{"compound": "Ta4AuC3", "space_group": "P6_3/mmc", "method": "r²SCAN", "average volume per atom [A^3/atom]": 12.9}
{"compound": "Hf2Co4P3", "space_group": "P-62m", "method": "r²SCAN", "average volume per atom [A^3/atom]": 12.5, "experimental value": "volume 12.67 Å³/atom (diffraction)"}
{"compound": "C6H15BrN3NaO3", "space_group": "P31c", "method": "r2SCAN+rVV10", "average volume per atom [A^3/atom]": 8.3, "experimental value": "volume 8.61 Å³/atom (153 K, diffraction)"}
{"compound": "Mg2ScUN4", "space_group": "P2/m", "method": "r²SCAN", "average volume per atom [A^3/atom]": 12.0}
{"compound": "Li3Sc2PuSe6", "space_group": "C2/m", "method": "r²SCAN", "average volume per atom [A^3/atom]": 21.9}
{"compound": "CsInThCl6", "space_group": "P-31c", "method": "r2SCAN+rVV10", "average volume per atom [A^3/atom]": 38.3}
{"compound": "ScRh4Al3", "space_group": "P4/mmm", "method": "r²SCAN", "average volume per atom [A^3/atom]": 14.0}
{"compound": "BaGaUO5", "space_group": "C2/c", "method": "r2SCAN+U", "average volume per atom [A^3/atom]": 16.4}
{"compound": "CaY2Zn9", "space_group": "R-3m", "method": "r²SCAN", "average volume per atom [A^3/atom]": 18.0}
{"compound": "Ti2V4Ge3C3", "space_group": "C2/c", "method": "r²SCAN", "average volume per atom [A^3/atom]": 12.2}
{"compound": "RbHPo", "space_group": "Amm2", "method": "r2SCAN+rVV10", "average volume per atom [A^3/atom]": 32.9}
{"compound": "BaPuO4", "space_group": "Pbcm", "method": "r²SCAN", "average volume per atom [A^3/atom]": 15.8}
{"compound": "AgSBr3", "space_group": "P-1", "method": "r2SCAN+rVV10", "average volume per atom [A^3/atom]": 27.5}
{"compound": "Sc3Zr3NiTe2", "space_group": "P-62m", "method": "r²SCAN", "average volume per atom [A^3/atom]": 21.1}
{"compound": "Cu2Al", "space_group": "I4/mmm", "method": "r²SCAN", "average volume per atom [A^3/atom]": 12.3}
{"compound": "Ca3CoC4", "space_group": "C2/m", "method": "r²SCAN", "average volume per atom [A^3/atom]": 15.3}